Computed values

- IrTeBr (space group P3m1, No. 156): r2SCAN+rVV10 calculated minimum direct band gap 1.59 eV
- CuScMo2O8 (space group C2/m): HSE06 calculated minimum direct band gap 3.50 eV
- Be2B2O5 (space group Imm2, No. 44): r²SCAN V/N 7.1 Å^3/atom
- CrBiCa2O6 (space group Cmc2_1, No. 36): r2SCAN+U (remark: the magnetic order is undecided) magnetization M 0.10 Bohr magnetons per atom
- Al2CoThGe (space group I4mm, No. 107): r²SCAN V/N 18.2 Å^3/atom
- H4P3O3Cl7 (space group P1): r2SCAN+rVV10 V/N 19.9 Å^3/atom
- RuMgEuH6 (space group F-43m, No. 216): r²SCAN density 5.33 g/cm3, ΔE vs. competing phases 39 meV per atom, E_coh 3.19 eV per atom
- PH2F3 (space group P1): r2SCAN+D4 density 2.24 g/cm3, ΔE vs. competing phases 8 meV per atom
- CoTe (space group P63/mmc): r²SCAN maximum local moment m_max 1.53 μ_B, spontaneous magnetization 0.00 T, absolute value of the spin polarization at E_F 0.0 %, energy gain of the FM state over the most stable alternative spin configuration -10 meV per magnetic atom
- Cd2Ni3F15 (space group R3): r2SCAN+U density 4.68 g/cm3
- Mn5Li6O12 (space group C2, No. 5): r2SCAN+U density 4.07 g/cm3
- layered lithium manganese dioxide: r2SCAN+U V/N 9.2 Å^3/atom [experiment: LiMnO2 (Pmmn): volume = 9.17 Å³/atom (diffraction)]
- CrMo3F12 (space group R-3): PBE maximum local moment m_max 2.27 μ_B, spontaneous magnetization 0.00 T, energy gain of the FM state over the most stable alternative spin configuration -47 meV per magnetic atom
- half-Heusler PdScSb (space group F-43m, No. 216): r2SCAN+rVV10 ΔH_f -1.14 eV per atom
- CoW (space group P4/mmm, No. 123): r2SCAN with spin-orbit coupling in second variation orbital moment m_L of the most magnetic atom calculated with r²SCAN 0.091 μ_B
- AuLaGe (space group P6_3mc, No. 186): PBE ΔH_f -0.89 eV per atom